CuNaF3 (space group P21/c); DFT (r2SCAN); volume per atom: 12 Å3/atom
PdGeTeO6 (space group P-31c); DFT (r2SCAN); volume per atom: 11 Å3/atom
Ni12CrSb3 (space group P4/mmm); DFT (r2SCAN); volume per atom: 12 Å3/atom
C16H12N8PdPtS4 (space group C2/m); r2SCAN+rVV10; volume per atom: 14 Å3/atom [lab value: volume 14.33 Å³/atom (298 K, diffraction)]
SnY2Si2 (space group P4/mbm); DFT (r2SCAN); volume per atom: 22 Å3/atom
Mn3K2I8 (space group C2/m); r2SCAN+U+rVV10; volume per atom: 39 Å3/atom
Co7Ca3B2 (space group R-3m); DFT (r2SCAN); volume per atom: 14 Å3/atom
Co2Ta2Mg (space group P4/mbm); DFT (r2SCAN); volume per atom: 15 Å3/atom
GaNaTeSe (space group Cc); r2SCAN+rVV10; volume per atom: 29 Å3/atom
AgRh3La2As4 (space group P-4m2); DFT (r2SCAN); volume per atom: 19 Å3/atom
CdPb2Cl6 (space group Pnnm); r2SCAN+rVV10; volume per atom: 30 Å3/atom
Cu2MgSc (space group Fm-3m); DFT (r2SCAN); volume per atom: 16 Å3/atom
Bi4Mg2Ba3 (space group C2/m); r2SCAN+rVV10; volume per atom: 36 Å3/atom
C3H9Cl3GaOP (space group Cc); r2SCAN+rVV10; volume per atom: 13 Å3/atom [lab value: volume 13.82 Å³/atom (diffraction)]
Ga2SnSb (space group I-42d); r2SCAN+rVV10; volume per atom: 29 Å3/atom
GaInPtCa (space group Cmc21); DFT (r2SCAN); volume per atom: 21 Å3/atom
GaAg5Te6 (space group C2/m); r2SCAN+rVV10; volume per atom: 24 Å3/atom
Ga2Au2Mg3 (space group Cmmm); DFT (r2SCAN); volume per atom: 18 Å3/atom
ScRhAu2 (space group I-4m2); DFT (r2SCAN); volume per atom: 17 Å3/atom
Au2CdO4 (space group I41/a); DFT (r2SCAN); volume per atom: 13 Å3/atom
Cr6P7O24 (space group P21/m); r2SCAN+U; volume per atom: 12 Å3/atom
V3MoCr2 (space group P4/mmm); DFT (r2SCAN); volume per atom: 13 Å3/atom
InCdNaCl6 (space group P-31c); r2SCAN+rVV10; volume per atom: 25 Å3/atom
Sr2SiSe4 (space group P21/m); r2SCAN+rVV10; volume per atom: 27 Å3/atom
Tl2KCsF4 (space group P2/m); DFT (r2SCAN); volume per atom: 22 Å3/atom
In4Hf3 (space group P4/mbm); DFT (r2SCAN); volume per atom: 23 Å3/atom
CrAlMg14O16 (space group Pmmm); r2SCAN+U; volume per atom: 9 Å3/atom
ZnCu4Pt5 (space group P4/mmm); DFT (r2SCAN); volume per atom: 14 Å3/atom
Bi5In4Mg3 (space group C2/m); r2SCAN+rVV10; volume per atom: 29 Å3/atom
Ag3Y2CsS5 (space group Cmcm); DFT (r2SCAN); volume per atom: 24 Å3/atom
HfScGe2 (space group Amm2); DFT (r2SCAN); volume per atom: 19 Å3/atom
Mo3Ta (space group Imma); DFT (r2SCAN); volume per atom: 16 Å3/atom